First-principles data

Formula	Space group	Theory	Remark	Result	observed
hexagonal TmPtP(112̄2) slab	No. 187	r²SCAN	-	work function 3.99 eV	-
rock-salt LuS	Fm-3m	r²SCAN	-	formation energy -2.07 eV/atom	formation enthalpy = -416.6 kJ/mol (powder, 298 K, Knudsen effusion mass spectrometry with Gibbs-Duhem integration)
CuBS2	I-42d	r²SCAN	-	incompressibility 123 GPa	-
hexagonal calcium dihydride	-	r²SCAN	-	hydrogenic donor binding energy 14.86 meV; donor Bohr radius 19.8 Å; static dielectric constant for point-charge screening 25.0	-
orthorhombic Mo₄ReP₅	No. 38	r²SCAN	-	magnetic moment per atom 0.00 μB per atom	-
monoclinic Si₂As₂S	No. 9	r2SCAN+rVV10	-	magnetic moment per atom 0.00 μB per atom	-
trigonal PbCdBr₃	No. 164	r2SCAN+rVV10	-	formation energy -0.88 eV/atom	-
tetragonal Rh₂B(001) slab	No. 140	PBE	perhaps lowered by a distortion	surface energy per unit area 1.76 J/m^2	-
rhombohedral TlAlO₂	No. 155	HSE06	-	calculated Eg^dir 3.77 eV	-
Ca(OH)I	Pnma	an optimally tuned hybrid (PBE-based, with a spin-orbit correction)	-	calculated lowest direct band gap minus fundamental band gap from the optimally tuned hybrid 0.00 eV	-
4-fold vacancy in HfO₂ (Δμ(O) = −2 eV)	-	VASP (HSE06 single points, Freysoldt)	-	structural relaxation energy associated with the first electron 1.39 eV; optical depth of the first trapped electron 3.81 eV; binding energy 0.000 eV	-
rhombohedral SrYS₂	No. 166	r²SCAN	-	formation energy -2.33 eV/atom	-
Rh8Cu3Sn6	R-3	PBEsol	-	atomic volume 15.7 Å3/atom	-
GaSb doped to 10^19.38 cm⁻³ with zinc, grown at 400 °C in 10^−1 bar of hydrogen with the anion chemical potential a fraction 1 of the way from the anion-poor to the anion-rich limit, and subsequently annealed at 400 °C	-	VASP (PBEsol with hybrid band edges)	-	log10 of the hole concentration in cm⁻³ 19.38; acceptor depth 0.0107 eV; log10 of the compensating charge density in cm⁻³ 14.45; supersaturation of the dopant -0.327 eV	-
triclinic Mg₂MnSbO₆	No. 1	r2SCAN+U	-	formation energy -2.34 eV/atom	-
orthorhombic Na₃ZnAlO₄	No. 23	r²SCAN	-	magnetic moment per atom 0.00 μB per atom	-